Computed values

At the DFT (PBE) level, α-Ti (P6₃/mmc, No. 194) (under an applied pressure of 15 GPa) (remark: without LO-TO splitting) shows an ω_max(Γ) of 251 cm^-1.
According to DFT (PBEsol), antifluorite Li2Se (Fm-3m) (+1% uniaxial strain along [111]) has a volume per atom of 17.7 Å³/atom. Experiment gives unstrained Li2Se (Fm-3m) a volume of 18.05 Å³/atom (diffraction).
According to DFT-LDA, AlBN₂ (Cm, No. 8) (+0.5% biaxial strain parallel to (001)) has a calculated energy gap of 2.87 eV.
According to DFT (PBEsol), AlCuTa₂ (P4/mmm, No. 123) has a density of states N(E) averaged over approximately E_F ± 0.2 eV of 0.750 states/eV per atom, a mean Fermi velocity ⟨v_F⟩ of 3.554 10⁵ m/s, a VRH shear modulus G of 71.00 GPa, a Hill Young's modulus E_H of 188.2 GPa, a C11 of 321.2 GPa and a C12 of 100.6 GPa.